At the rev-vdW-DF2 level, Li2HfF6 (P-31m) shows a volume of 11.1 Å³ per atom. Measurements on Li2HfF6 (P-31m) find a volume of 11.06 Å³/atom (293 K, diffraction).
According to DFT-r2SCAN, La$_2$RhAl$_4$Ge$_2$ (I4/mmm, No. 139) has a lattice constant a of 4.305 Å, a lattice constant c of 20.29 Å, a density of 5.598 g/cm³ and a mean distance to the nearest neighbour of 2.720 Å.
At the optB88-vdW level, CaCuFeGe2 (I-4m2) (+1.2% biaxial strain in the (001) plane) (remark: not the ground state) shows a magnetic moment of 0.40 μB per atom.
According to SCAN+rVV10, β-cristobalite silica (I$\bar{4}$2d, No. 122) (ε$_{biax}$ = +2.4% in the (100) plane) has a hole mass (harmonic mean over directions) of 2.968 m_e, an energy relative to the unstrained cell of 5.181 meV/atom and a mean in-plane stress, positive in tension of 2.558 GPa.
According to PET-OMat-S (machine-learned potential), In$_3$Ga$_2$P$_2$Bi$_3$ (R3m, No. 160) has a formation energy of 0.03 eV per atom.
At the DFT-HSE06 level, LaPdPb2 (Cmcm) (on the lattice of LaPdSn2) shows a computed band gap of 0.00 eV.
At the DFT-r2SCAN level, rhombohedral LAO (R$\bar{3}$c, No. 167) (sheared by +3% between the [0001] and [11$\bar{2}$0] axes) shows an onset of strong absorption (10 per μm) of 5.366 eV, a reflectance at 589 nm of 12.79 %, a refractive index at 589 nm of 2.114, an extinction coefficient at 589 nm of 0.000, a refractive index at 193 nm of 2.418 and an extinction coefficient at 193 nm of 0.934. As measured, unstrained LaAlO3 (R-3c) has a refractive index of 2 (single crystal, at 611 nm).
At the vdW-DF2 level, ZrCuGe (P4/nmm, No. 129) shows a density of states within about 0.2 eV of the Fermi level of 0.398 states/eV per atom.
According to r2SCAN+D3(BJ)-ATM, thiourea (CH$_4$N$_2$S) phase VI (Pnma, No. 62) (1 GPa) has a hole mass (harmonic mean over directions) of 1.893 m_e.
According to DFT-PBEsol, YScO$_4$ (Cm, No. 8) (ε$_{biax}$ = -0.5% in the (001) plane) (remark: doubtful) has an electron effective mass of 1.10 electron masses.
According to rev-vdW-DF2, MnTi$_3$O$_8$ (R$\bar{3}$m, No. 166) has a density of 3.991 g/cm³, a mean distance to the nearest neighbour of 1.938 Å, a lattice constant a of 5.916 Å, a lattice constant c of 13.45 Å and a mean distance from the Ti site to its 6 nearest neighbours of 1.970 Å.
According to HSE03, AlGaTe3 (Pmm2) has a computed band gap of 0.89 eV.
According to DFT-PBEsol, Rb$_4$CdAs$_2$ (R$\bar{3}$m, No. 166) has a computed smallest direct gap of 0.669 eV.
According to HSE06+D3, carbon diselenide (P4$_2$/mnm, No. 136) has a volume of 35.7 Å³ per atom.
At the DFT-PBEsol level, CaMnF6 (R-3) shows a formation energy of -2.94 eV per atom.
According to vdW-DF2, SrCuCrS3 (P21/m) (spins parallel) has a largest spin moment on one atom of 2.883 μB.
At the DFT-PBEsol level, FePt$_3$Ni$_3$ (R3m, No. 160) shows a magnetic moment of 0.79 μB per atom.
At the MGGAC level, Fe$_5$PtCoNi$_3$ (P4mm, No. 99) (ε$_{biax}$ = +1.6% in the (001) plane) shows a magnetic moment of 1.92 μB per atom.
At the DFT-PBEsol level, W$_2$Si$_3$ (C2/m, No. 12) shows a computed band gap of 0.00 eV.
At the DFT (LDA) level, FeCo$_3$ (I4/mmm, No. 139) (remark: doubtful: it includes the strain energy of another functional's geometry) shows a formation energy of 0.09 eV per atom.
At the MACE-MPA-0 (machine-learned potential) level, HfTiCoSi2 (I-4m2) shows a bulk modulus of 148 GPa.
According to PET-MAD-S 1.6+D3(BJ) (machine-learned potential), Hg$_2$SnSiP$_4$ (Aem2, No. 39) has a bulk modulus of 71 GPa.
According to DFT-PBEsol, Al$_3$S$_4$ (C2/m, No. 12) has a formation energy of -0.97 eV per atom.
According to revM11, MgZn$_3$Hg$_2$Te$_6$ (C2, No. 5) (biaxially strained by +1.6% in the (001) plane, cell otherwise fixed) has a computed smallest direct gap of 5.388 eV.
At the DFT (LDA) level, LiNbCoAl (F$\bar{4}$3m, No. 216) ([110] axis strained uniaxially by -1.6%) shows a computed band gap of 0.42 eV.
According to GAM, Ir8Li3ZnGe4 (I4/mmm) (on the lattice of Co8Li3ZnGe4) has a density of states within about 0.4 eV of the Fermi level of 0.176 states/eV per atom.
According to SevenNet-0 (machine-learned potential), Y$_3$Ni$_2$ZnAl$_3$ (P$\bar{6}$2m, No. 189) has an elastic constant C44 of 29.79 GPa, a Poisson's ratio (Hill average) of 0.372, a longitudinal speed of sound in a polycrystal of 4.670 km/s, a transverse speed of sound in a polycrystal of 2.107 km/s and an elastic Debye temperature of 265.0 K.
According to DFT-r2SCAN, NbWGe$_2$Si$_2$ (C2/m, No. 12) (ε$_{biax}$ = -0.8% in the (001) plane) has a lattice constant a of 8.696 Å, a lattice constant b of 3.273 Å, a lattice constant c of 6.637 Å, a density of 9.046 g/cm³, a mean distance to the nearest neighbour of 2.657 Å and a shortest distance from Nb to its first shell of neighbours of 2.707 Å.
At the SCAN+rVV10 level, HfTi$_5$Ga$_2$O$_2$ (Amm2, No. 38) shows a density of states within about 0.2 eV of the Fermi level of 0.609 states/eV per atom.
At the SOGGA11 level, W2CoPd2Si4 (P3m1) shows a formation energy of 0.09 eV per atom.
According to OFR2, Mo$_4$C$_3$ (R$\bar{3}$m, No. 166) has a volume of 11.4 Å³ per atom.
At the EAM (force field) level, WCo$_7$ (Fm$\bar{3}$m, No. 225) (ε$_{biax}$ = +1% in the (001) plane) shows a volume of 11.9 Å³ per atom.